Calculations on BiIn3PAs3 (space group Amm2) with PBE yield a computed band gap of 0.0 eV. With PBE, we obtain for Ti3Pt3Ge2Si (space group I-4m2) (+3% equibiaxial strain in (001)) a computed band gap of 0.7 eV. With WC, we obtain for TaNb4VN6 (space group P4/mmm) (at 2.5 GPa) a computed band gap of 0.0 eV. With PBEsol, we obtain for Si5C3Ge2 (space group R3m) (-0.5% equibiaxial strain in (0001)) a computed band gap of 0.0 eV. Calculations on Mg3PCl3 (space group Pm-3m) with PBE yield a computed band gap of 2.4 eV. Calculations on a freestanding sheet of Sb2Se3 with MS2 yield a computed band gap of 0.7 eV. With HSE06@PBE, we obtain for GeHf3O8 (space group P2/m) a computed band gap of 4.1 eV. Calculations on SrCaSTe (space group R3m) (-2% uniaxial strain along [0001]) with HSE06@PBE yield a computed band gap of 2.5 eV. Calculations on Co2Cu2Al (space group I4/mmm) with WC yield a computed band gap of 0.0 eV. With PBE, we obtain for ordered Hf0.5Ti0.5Si2 (space group Amm2) a computed band gap of 0.0 eV. With r2SCAN, we obtain for K2GeBr6 (space group Fm-3m) a computed band gap of 0.9 eV. With PBE0@PBE, we obtain for ordered Ga0.75Al0.25P (space group Amm2) (under biaxial strain of +2% in the (001) plane, other dimensions fixed) a computed band gap of 2.8 eV. With HSE06, we obtain for GdGa2AlO6 (space group R3) a computed band gap of 5.1 eV. Calculations on ordered Ga0.5Al0.5N (space group Cm) with PBEsol yield a computed band gap of 2.9 eV. Calculations on TiSnPt2S8 (space group C2/m) with mBJ yield a computed band gap of 1.1 eV. With HSE06, we obtain for Rb4TiSe4 (space group P-43m) a computed band gap of 3.2 eV. With PBEsol, we obtain for ordered CoSi0.25Ge0.75 (space group Pm) a computed band gap of 0.0 eV. With LDA (VWN), we obtain for a freestanding sheet of ordered W0.5Mo0.5SeTe (remark: doubtful: the gap is so narrow that the bands may be crossed or inverted) a computed band gap of 0.1 eV. Calculations on CsCuI3 (space group C2221) (fixed CsCuBr3 cell) with PBE+D4 yield a computed band gap of 0.0 eV. With PBE0@PBE, we obtain for KLi6BiO6 (space group R-3m) a computed band gap of 3.7 eV. Calculations on NiAl2 (space group I4/mmm) (+4.5% shear strain between [001] and [100]) with PW91 yield a computed band gap of 0.0 eV. Calculations on half-Heusler TaFeSb (space group F-43m) with GLLB-SC yield a computed band gap of 1.7 eV. Measurements on it find a band gap of 0.53 eV (room-temperature FTIR reflectance). With GW (G0W0 from PBE), we obtain for InGaO3 (space group R-3) a computed band gap of 3.1 eV. In the lab, InGaO3 (β-Ga2O3 type, C2/m) shows a band gap of 3.3 eV (approximate). Calculations on GaH2F (space group P4/mmm) with PW91 yield a computed band gap of 0.0 eV. Calculations on Ge2SiN4 (space group P21/m) (under uniaxial strain of +2% in the [100] direction) with SCAN yield a computed band gap of 3.1 eV. Calculations on a freestanding sheet of WS2 with HSE06@PBE yield a computed band gap of 2.6 eV. With r2SCAN, we obtain for B2AlSb3 (space group Imm2) a computed band gap of 0.4 eV. With HSE06@PBE, we obtain for CaZnSeTe (space group P3m1) a computed band gap of 2.3 eV. Calculations on Al4Se3S (space group P3m1) with r2SCAN+D3(BJ) yield a computed band gap of 1.6 eV. With PBEsol, we obtain for FeCl2 (space group C2/m) (remark: not the ground state) a computed band gap of 0.0 eV. Calculations on ZrO2 (space group P42/nmc) with HSE06 yield a computed band gap of 5.7 eV. In the lab, ZrO2 (P42/nmc) shows a band gap of 5.8 eV (tetragonal). Calculations on beta-Sn with PBE+SOC yield a computed band gap of 0.0 eV. Experiment gives it a band gap of 0 eV (a metal, no gap).